Calculated properties

Compound  Symmetry  Case  Theory  Volume [Å³/atom]  experimental value
Sc3Ga2N5  I-4m2, No. 119  -3.6% biaxial strain in the (001) plane  PBEsol  12.6  -
Co3Ni3Cu  Cm, No. 8  -  SevenNet-l3i5 (machine-learned potential)  10.9  -
Zr3MnAl3Si2  P-62m  -  HSE06  16.5  -
CdAg4As2  R-3m, No. 166  -  PBEsol  18.0  -
Y2Ni4AlGe3  P-4m2, No. 115  -3% uniaxial strain along [100]  r²SCAN  15.6  -
CaAuIn  Pnma, No. 62  at 1 GPa  PET-OMAD-S (machine-learned potential)  22.9  CaAuIn (Pnma) at ambient pressure: volume 23.72 Å³/atom (diffraction)
β-MoSi2  P6_222, No. 180  -1.5% uniaxial strain along [11-20]  HSE06  13.0  unstrained MoSi2 (I4/mmm): volume 13.42 Å³/atom (diffraction)
Ag5Si  Amm2, No. 38  +3% uniaxial strain along [100]  r²SCAN  17.1  -
alpha-Ti3AlC2  -  -3% biaxial strain in the (11-20) plane  TM  12.0  -
D023 MnPd3  -  +2% biaxial strain in the (100) plane  r²SCAN  15.1  unstrained MnPd3 (I4/mmm): volume 14.83 Å³/atom (diffraction)
Bi3SbS2Te4  R3m, No. 160  -3.6% biaxial strain in the (0001) plane  r2SCAN+D3(BJ)  30.0  -
Cs2NiTeO6  P-3m1, No. 164  -  r²SCAN  18.3  -
GeGaPSe  P3m1  -  PET-OMat-S+D3(BJ) (machine-learned potential)  22.4  -
L10 FePt  P4/mmm  at 4 GPa  WC  13.3  FePt (P4/mmm) at ambient pressure: volume 13.80 Å³/atom (diffraction)
Ti3Ru2NiGa2Al  Amm2, No. 38  -  SevenNet-0 (machine-learned potential)  14.8  -
CdMgSeTe  R3m  -  SG4  30.2  -